Compound	Symmetry	System	Method	Calculated band gap [eV]	experiment
tetradymite Bi2Te2S	-	-	optB88-vdW	0.3	band gap 0.22 eV (polycrystal, from the Seebeck coefficient against temperature)
akimotoite (MgSiO3)	#148	-	DD-RSH-CAM	10.3	MgSiO3 (enstatite, Pbca): band gap 8.8 eV (300 K, normal-incidence specular reflectance)
Hf2PtNiSi2	R3m	-	HSE06	1.2	-
Hf4AuGeC2	P-6m2	+3% biaxial strain in the (0001) plane	PBEsol	0.0	-
hexagonal HfPdNiAl	#187	-	HSE06	0.0	-
orthorhombic VWO4	#26	-	PBEsol	0.0	-
triclinic ordered Ag2Cd0.5Hg0.5SnS2Se2	#1	at 3 GPa	HSE06	1.0	-
trigonal Ga2Al4AsP5	#156	-	M08-SO	3.9	-
orthorhombic BaSrPbF6	#44	-	HSE03	6.1	-
monoclinic HfAl2F8	#12	-	TM	2.8	-
1T-PtS2	-	sheared by +2.25% between the [11-20] and [0001] axes	DD-r²SCANH	1.1	unstrained PtS2 (P-3m1): band gap 0.95 eV
orthorhombic Y4Sb3S	#25	-	rMGGAC	0.0	-
MgCdHg2Se4	I-42m	-	HSE12s	1.2	-
orthorhombic RuNiCu5Al	#25	at 8 GPa	PBEsol+DMFT	0.0	-
IrCo5Ag2	Amm2	-	r2SCAN	0.0	-
Hf2MoSiC4	P3m1	P3m1 order with 30% unlike pairs	HSE06	0.0	-